Compound & Space group & Theory & V/N [Å³ per atom] & lab value \\
\hline
diamond-cubic Ge & Fd-3m & GFN1-xTB (tight binding) & 24 & volume 22.64 Å³/atom (298 K, diffraction) \\
fcc Cu & - & PET-MAD-S 1.6 (machine-learned potential) & 11 & volume 11.81 Å³/atom (diffraction) \\